Calculated properties

PBE+D3 run on chalcopyrite ZnSiAs₂ in I4̄2d, tetragonal finished: electronic part of the relative permittivity (εel) = 12.7; vs experiment: electronic permittivity 10.308 (in the basal plane)
r²SCAN run on L21 AlTiCo₂ finished: cell length a = 5.820 Å; vs experiment: a = 5.847 Å (L2_1 (Heusler))
MS2 run on rock-salt NbC in Fm3̄m, cubic finished: cell length a = 4.467 Å; vs experiment: a = 4.477 Å (rock salt)
PBE+U run on orthorhombic FeGdO₃ in Pnma, orthorhombic (remark: the highest of several in any direction) finished: longitudinal optical phonon frequency at the Γ point = 582 cm^-1
AM05 run on wurtz-kesterite SnZnLi₂Se₄ finished: ΔHf = -0.79 eV/atom
revPBE+D3 run on rhombohedral Bi2Te3 in R-3m (remark: without LO-TO splitting) finished: maximum zone-center phonon frequency (no LO-TO splitting) = 145 cm^-1; vs experiment: highest zone-centre phonon 133 cm⁻¹ (rhombohedral, 300 K, Raman)
G0W0@r2SCAN run on γ-CsPbI3 in Pnma, on the r2SCAN+rVV10 structure finished: calculated minimum vertical gap between the valence and conduction bands = 3.05 eV
LAK run on beta-MoAg₂O₄ finished: cell length a = 9.438 Å; vs experiment: a = 9.28 Å (H1_1 (spinel type), diffraction)
BEEF-vdW run on α-WC finished: bulk modulus B0 = 382 GPa; vs experiment: bulk modulus 384 GPa (multi-anvil XRD equation of state)
HSE run on rhombohedral CuSiO₃·H₂O in R3̄, rhombohedral finished: shear modulus (isotropic average) = 45.1 GPa, isotropic modulus of elasticity E = 117 GPa, Poisson coefficient ν in the isotropic approximation = 0.301, single-crystal elastic constant C11 = 159 GPa, single-crystal elastic constant C12 = 72.0 GPa, single-crystal elastic constant C13 = 61.5 GPa
RPBE run on NbFeSb in F-43m finished: net magnetic moment μ = 0.00 μB per atom
PBE+U run on rhombohedral WLi₂O₄ in R3̄, rhombohedral finished: ΔHf = -2.38 eV/atom; vs experiment: formation enthalpy -2.373 eV/atom
HSE run on triclinic InTlP₂Se₆ in P1̄, triclinic (remark: it relaxed far from the starting structure) finished: calculated energy gap = 2.41 eV
r²SCAN run on Al₂MgO₄ spinel finished: static k value = 7.8; vs experiment: static permittivity 8.6 (spinel, at 1 MHz)
rev-vdW-DF2 run on zero-dimensional perovskite PbCs₄Br₆ in R3̄c, rhombohedral finished: cell length a = 13.638 Å, c = 17.257 Å; vs experiment: a = 13.695, c = 17.303 Å (single crystal, single-crystal X-ray diffraction)
mBJ run on triclinic Ta₂Tl₄S₁₁ in P1̄, triclinic, on the r2SCAN+rVV10 structure finished: calculated minimum vertical gap between the valence and conduction bands = 1.89 eV
PBEsol, harmonic, on the crystal relaxed again in that run on orthorhombic PdSe₂ in Pbca, orthorhombic (remark: relaxed again into space group Pa-3, with a volume 11% smaller than its ground state's; without LO-TO splitting) finished: maximum zone-center phonon frequency (no LO-TO splitting) = 197 cm^-1; vs experiment: highest zone-centre phonon 271.5 cm⁻¹ (orthorhombic puckered pentagonal layered, 300 K, Raman)
QSGW with the vertex run on demicheleite-(Br) (BiSBr), on the r2SCAN+rVV10 structure finished: calculated energy gap = 3.00 eV; vs experiment: band gap 1.88 eV (SbSI type)
HSE run on wurtzite-derived BeSiN₂ finished: volume per atom = 8.3 Å³ per atom; vs experiment: volume 8.36 Å³/atom (diffraction)
PET-OMat (a learned potential that was trained on PBE), at its own relaxed structure and not DFT's run on MgZn2-type Os₂Sc finished: ΔHf = -0.39 eV/atom
DFT-LDA run on antifluorite Be₂B in Fm3̄m, cubic finished: shear modulus (isotropic average) = 119 GPa, isotropic modulus of elasticity E = 285 GPa, Poisson coefficient ν in the isotropic approximation = 0.197, single-crystal elastic constant C11 = 277 GPa, single-crystal elastic constant C12 = 96.7 GPa, single-crystal elastic constant C13 = 96.7 GPa; vs experiment: shear modulus 130 GPa (ceramic, contains BeO and BeB2 impurities, some porosity)
vdW-DF3-opt2 run on Be4Si2O7(OH)2 in Cmc21 finished: ΔHf = -2.63 eV/atom
PBE+D3 run on orthorhombic Sn₃HgCs₂S₈ in P2₁2₁2₁, orthorhombic finished: volume per atom = 30.2 Å³ per atom; vs experiment: volume 30.25 Å³/atom (293 K, diffraction)
HSE run on triclinic Ag₂KSbS₃ in P1̄, triclinic finished: volume per atom = 25.7 Å³ per atom; vs experiment: volume 24.70 Å³/atom (293 K, diffraction)